CeLaCo2Si2 [P4mm, No. 99] (under biaxial strain of -1% in the (001) plane) was studied in GGA-PBEsol, where its density of states within about 0.2 eV of the Fermi energy equals 1.306 states/eV per atom, its spin polarization near the Fermi level equals 73.94 %, its maximum local spin moment equals 0.527 μ_B, its E_strained − E_unstrained equals 1.523 meV per atom and its average in-plane normal stress (+ tensile, − compressive) equals -1.213 GPa.

Within PET-OMAD-S (machine-learned potential), CdZn4S4Te [R3m, No. 160] (+2% (0001) biaxial strain, out-of-plane dimension fixed) is found to have an E_strained − E_unstrained of 7.759 meV per atom and an average in-plane normal stress (+ tensile, − compressive) of 2.716 GPa.

Within r²SCAN, Cs2LiSbI6 [Fm-3m, No. 225] (at 6 GPa) is found to have an atomic volume of 34.7 Å³/atom.

V4HCl [P-1, No. 2] was studied in r²SCAN (remark: doubtful: it includes the strain energy of another functional's geometry), where its formation energy from the elements equals 0.01 eV atom⁻¹.

WCoSi [Amm2, No. 38] was studied in SevenNet-l3i5 (machine-learned potential), where its atomic volume equals 12.4 Å³/atom.

Mg4GeSiO8 [P3m1] (-1.6% uniaxial strain along [0001]) was studied in GGA-PBEsol, where its electron effective mass m* equals 0.41 m₀.

Within r²SCAN, an ultrathin sheet of ZnSnBr6 (under an in-plane biaxial strain of +2%) is found to have an IP of 7.52 eV.

Bi3AlO6 [R3, No. 146] (under biaxial strain of +3% in the (0001) plane) was studied in PBE0@PBE, where its theoretical Eg^dir equals 4.081 eV.

Within SevenNet-0 (machine-learned potential), Ge5Si3 [Cm, No. 8] is found to have an atomic volume of 22.4 Å³/atom.

Within GFN1-xTB (tight binding), Pb5SSe2Te2 [R3m, No. 160] (+2.4% (0001) biaxial strain, out-of-plane dimension fixed) is found to have an E_strained − E_unstrained of 18.14 meV per atom and an average in-plane normal stress (+ tensile, − compressive) of 4.225 GPa.

ZrTiCl8 [P2, No. 3] (+1.5% (001) biaxial strain, out-of-plane dimension fixed) was studied in r2SCAN+D3(BJ) (remark: doubtful), where its harmonic average of the effective mass of holes over crystal directions equals 2.008 m₀.

Within DFT-LDA, an ultrathin sheet of HfSe2 (under an in-plane biaxial strain of +0.8%) is found to have an IP of 5.66 eV.

CuAl7 [C2/m, No. 12] (under biaxial strain of -1.2% in the (001) plane) was studied in EAM (force field), where its E_strained − E_unstrained equals 3.542 meV per atom and its average in-plane normal stress (+ tensile, − compressive) equals -3.279 GPa.

Within PET-OMAD-S (machine-learned potential), Sr6CN2Te [P4/mmm] is found to have an elastic modulus C44 of 25.78 GPa.

Within vdW-DF-C09, WMo3S8 [Imm2] is found to have a theoretical Eg^dir of 1.552 eV.

ZrTiPd2Si4 [Pm, No. 6] (under biaxial strain of -1% in the (100) plane) was studied in r²SCAN, where its unit cell dimension a equals 5.047 Å, its lattice parameter b equals 3.502 Å, its lattice parameter c equals 7.076 Å, its ρ_calc equals 6.179 g cm⁻³, its ⟨dNN⟩ equals 2.450 Å and its shortest center-to-vertex distance in the Ti coordination polyhedron equals 2.604 Å.

Within GGA-PBEsol, an ultrathin sheet of AlBN2 is found to have a theoretical band-gap energy of 3.36 eV.

L11 CuNi was studied in MACE-MPA-0 (machine-learned potential), where its atomic volume equals 11.4 Å³/atom.

Mo2S3Se [P3m1, No. 156] (uniaxially strained by -3% along [0001], zero transverse strain) was studied in GW (G0W0@PBE) (remark: doubtful), where its theoretical Eg^dir equals 1.797 eV.

Within AM05, TiPdGe [P-62m] (-2% uniaxial strain along [11-20]) is found to have a density of states within about 0.2 eV of the Fermi energy of 0.505 states/eV per atom.

Within GGA-PBEsol, BaAl2HfO6 [R32, No. 155] is found to have an atomic volume of 10.8 Å³/atom.

Within GGA-PBEsol, Zr3Cu4Pb2 [P-62m, No. 189] is found to have a formation energy from the elements of -0.13 eV atom⁻¹.

Sc2CoZn4Pb4 [Pmm2, No. 25] was studied in SevenNet-l3i5 (machine-learned potential), where its formation energy from the elements equals -0.11 eV atom⁻¹.

SbVS4 [P3m1] (-3% biaxial strain in the (0001) plane) was studied in PBE+D3(BJ), where its magnetization M equals 0.16 μ_B/atom.

Within LAK, WMoSi4 [P2] is found to have an atomic volume of 13.5 Å³/atom.

Cu2O [Pn-3m, No. 224] (under biaxial strain of +1.2% in the (110) plane) was studied in rigid-ion Morse (force field) (remark: without LO-TO splitting), where its ω_max(Γ) equals 700 cm^-1. When unstrained Cu2O (cuprite, Pn-3m) is measured, the highest zone-centre phonon is 605 cm⁻¹ (single crystal, infrared reflectance with Kramers-Kronig transformation).

Within revPBE+D3(BJ), epsilon-Ag3Sn ([100] axis strained uniaxially by +1.5%) is found to have a density of states within about 0.2 eV of the Fermi energy of 0.281 states/eV per atom.

Zn7S4Se3 [R3m, No. 160] (R3m-ordered, unlike-pair fraction 29%) was studied in SevenNet-0+D3(BJ) (machine-learned potential), where its energy measured from that of the R3m ordering with an unlike-pair fraction of 14% equals 0.391 meV per atom.

CdGeAs2 [Pmm2] was studied in PET-OMAD-S (machine-learned potential), where its atomic volume equals 25.2 Å³/atom.

An ultrathin sheet of BiSb5Te9 (in-plane uniaxial ε = +1%, ⊥ shortest lattice translation) was studied in revPBE, where its IP equals 5.01 eV.

Within PBE+D3(BJ), SnPtS2Se2 [P3m1, No. 156] ([1-100] axis strained uniaxially by +2.4%) (remark: doubtful: the gap is so narrow that the bands may be crossed or inverted) is found to have a theoretical Eg^dir of 0.959 eV.

Within GGA-PBE, TiNb3O8 [Immm, No. 71] (at 16 GPa) is found to have a density of states within about 0.4 eV of the Fermi energy of 0.398 states/eV per atom.